Computed values

We ran PBEsol on silicon ditelluride (space group I-42d) and found that its atomic volume is 32.4 Å³/atom.
When Mg₃Zn₄Te₇ (space group R3m) is calculated with PBEsol, the atomic volume is 30.1 Å³/atom.
Measurements on LaC2 (I4/mmm) find a band gap of 0 eV (a metal, no gap). We ran HISS on tetragonal lanthanum dicarbide (space group I4/mmm) and found that its calculated energy gap is 0.00 eV.
We ran PBEsol on Co₃Ag₂Ru₃ (space group P3m1) (remark: not the ground state) and found that its net magnetization is 0.48 μB/atom.
We ran r²SCAN on Sr2LuSbO6 (space group C2/m) and found that its E_form is -2.95 eV per atom.
When Ag₂CdSiSe₃Te (space group Cm) (ε_biax = +3% in the (100) plane) is calculated with r²SCAN, the strain energy is 10.81 meV atom⁻¹ and the half-trace of the in-plane stress tensor (compression negative) is 2.162 GPa.
We ran HSE06 on Ge₃C (space group R3m) (-0.75% [11-20] uniaxial strain) and found that its DOS within ~0.2 eV of E_F is 0.076 states/eV per atom.
When ordered RuAl₀.₅Ga₀.₅ (space group P4/mmm) is calculated with PBEsol (remark: without LO-TO splitting), the maximum zone-center phonon frequency (no LO-TO splitting) is 334 cm⁻¹.